DFT results

Within GLLB-SC, a sheet of SnO (remark: doubtful) is found to have an average electron effective mass of 0.59 m_0.
MgZn6Se7 [R3m] (+0.8% biaxial strain in the (0001) plane) was studied in PBE, where its a equals 4.112 Å, its lattice parameter c equals 69.74 Å, its theoretical density equals 4.728 g/cm^3, its mean nearest-neighbour (NN) spacing equals 2.491 Å, its min. Se–1NN distance equals 2.482 Å and its longest center-to-vertex distance in the Se coordination polyhedron equals 2.601 Å.
Within PBEsol, Sb3InO4Se2 [Amm2, no. 38] (at p = 8 GPa) is found to have an a of 5.144 Å, a b-axis length of 5.145 Å, a lattice parameter c of 11.50 Å, a theoretical density of 7.662 g/cm^3, a mean nearest-neighbour (NN) spacing of 2.315 Å and a min. O–1NN distance of 2.132 Å.
ordered Cd0.75Zn0.25Se [P-43m, no. 215] was studied in r²SCAN, where its Hill-averaged Poisson ratio equals 0.352, its longitudinal wave speed c_L in a polycrystal equals 3.790 km/s, its polycrystalline transverse sound velocity equals 1.810 km/s and its Debye temperature derived from elastic moduli equals 201.8 K.
intermetallic Co2PtPd [Pmmm, no. 47] (treated as non-magnetic) was studied in PBE, where its mean density of states in a window of roughly ±0.4 eV centred on E_F equals 2.300 states/eV per atom.
Within HSE06@PBE, CO2 [Pccn, no. 56] is found to have a calculated band gap of 8.16 eV.
strontium lanthanum tin oxide (SrLa2SnO6) [P21/c, no. 14] (at p = 1.5 GPa) was studied in PBEsol, where its mean atomic volume equals 15.2 Å^3/atom.
Within PBEsol, intermetallic TaNi2 [I4/mmm, no. 139] is found to have a mean density of states in a window of roughly ±0.2 eV centred on E_F of 0.441 states/eV per atom and an average Fermi velocity of 4.173 10⁵ m/s.
A free-standing 2D crystal of Pt3Ge5S3Se5 was studied in PBE, where its mean density of states in a window of roughly ±0.2 eV centred on E_F equals 0.379 states/eV per atom.
Within PBEsol, YGa2 [P6/mmm] (remark: doubtful: two programs disagree under PBEsol) is found to have a lowest ω_opt(Γ) (< 0 if imaginary) of 44.19 cm-1.
Within rev-vdW-DF2, TaWS4 [P-6m2] is found to have a mean density of states in a window of roughly ±0.2 eV centred on E_F of 0.393 states/eV per atom.
nickel titanium oxide (Ni2TiO4) [Fd-3m, no. 227] was studied in WC, where its directional harmonic mean hole mass ⟨1/m_h*⟩⁻¹ equals 1.632 m_0 and its maximum local spin moment equals 1.511 μ_B.
zinc-blende GaP [F-43m, no. 216] was studied in PBEsol (remark: without LO-TO splitting), where its highest-frequency Γ mode without LO–TO splitting equals 355 cm-1. As measured, it has a highest zone-centre phonon of 364.8 cm⁻¹ (far-infrared ellipsometry).
magnesium zinc oxide (MgZn2O3) [P3m1, no. 156] (P3m1 atomic arrangement with 33% mixed pairs) was studied in HSE06, where its calculated lowest direct band-gap energy E_dir equals 3.009 eV. When MgZn2O3 (alloy, P63mc) is measured, the band gap is 3.99 eV (film, optical transmission).
Within LDA, a free-standing 2D crystal of niobium tungsten sulfide (NbWS4) (+4% in-plane biaxial strain) is found to have a mean density of states in a window of roughly ±0.2 eV centred on E_F of 0.394 states/eV per atom, an elastic strain energy of 46.83 meV/atom and a mean in-plane 2D stress (positive = tensile) of 5.821 N/m.
Within r2SCAN+rVV10, BN [P-6m2, no. 187] (biaxial ε_∥ = -1.6%, (0001) plane) is found to have a mean atomic volume of 8.5 Å^3/atom. In experiments on unstrained BN (F-43m), the volume is 5.91 Å³/atom (diffraction).
ordered W0.75Mo0.25Te2 [Pm, no. 6] was studied in r²SCAN (remark: doubtful: it includes the strain energy of another functional's geometry), where its ΔH_f equals -0.15 eV atom⁻¹.
Within PBE, intermetallic VNi2 [I4/mmm, no. 139] is found to have a lowest ω_opt(Γ) (< 0 if imaginary) of 206.3 cm-1.
Within r²SCAN, barium zirconium titanium oxide (Ba3ZrTi2O9) [Pmm2, no. 25] ((001) in-plane biaxial strain of +3.6%, no out-of-plane cell relaxation) is found to have an average electron effective mass of 0.88 m_0.
BaSrHf2O6 [P4/mmm] was studied in PBE (remark: doubtful), where its directional harmonic mean hole mass ⟨1/m_h*⟩⁻¹ equals 1.162 m_0.
InBSb2 [P-4m2, no. 115] (uniaxial strain ∥ [001]: +3%) was studied in SCAN, where its calculated band gap equals 0.00 eV.
ordered Cd0.75Zn0.25S [P-43m, no. 215] (biaxial ε_∥ = +1%, (001) plane) was studied in PET-OMat-S (machine-learned potential), where its lowest ω_opt(Γ) (< 0 if imaginary) equals 56.83 cm-1.
Within r²SCAN, TaReS2Te2 [Imm2, no. 44] ((010) in-plane biaxial strain of +3%, no out-of-plane cell relaxation) is found to have a calculated band gap of 0.00 eV.
Within EAM (force field), intermetallic Co2AgCu [P2/m, no. 10] (biaxial ε_∥ = +1.5%, (001) plane) is found to have a mean atomic volume of 13.3 Å^3/atom.
ordered Rb0.4K0.6Cl [C2/m, no. 12] (biaxial ε_∥ = -1%, (001) plane) was studied in PBEsol, where its average electron effective mass equals 0.37 m_0.
ordered In0.2Ga0.8P [R3m, no. 160] (at p = 1.5 GPa) was studied in PBEsol, where its mean atomic volume equals 20.8 Å^3/atom.
intermetallic CoAg2Al [P3m1, no. 156] (ferromagnetic) was studied in PBE, where its mean density of states in a window of roughly ±0.4 eV centred on E_F equals 0.678 states/eV per atom, its spin polarization near E_F equals -42.17 % and its maximum local spin moment equals 1.238 μ_B.
Within r²SCAN, zinc-blende InP [F-43m] (+3% biaxial strain in the (001) plane) is found to have an elastic strain energy of 12.69 meV/atom and an average in-plane stress (tensile positive) of 2.557 GPa.
nickel bromide (NiBr2) [P-3m1, no. 164] (1T-type starting structure, octahedral coordination) was studied in PET-OMat-S (machine-learned potential) (remark: doubtful: it includes the strain energy of another functional's geometry), where its ΔH_f equals -0.52 eV atom⁻¹. When it is measured, the formation enthalpy is -212 kJ/mol, or -0.732 eV/atom (CdI2 type).
Within PBE, a free-standing 2D crystal of tin copper oxide (SnCuO2) (uniaxially strained by -0.8% along a shortest lattice vector) (remark: doubtful) is found to have a workfunction of 5.07 eV.
ordered SnSe1.25S0.75 [Cm, no. 8] (uniaxial strain ∥ [001]: +3%) was studied in PBE+D3(BJ) (remark: doubtful), where its average high-frequency dielectric constant equals 9.942 and its n_∞ (orientational average) equals 3.153.
ordered Hf0.375Ti0.625Si [Pmm2, no. 25] (at p = 5 GPa) was studied in r²SCAN, where its mean atomic volume equals 15.3 Å^3/atom.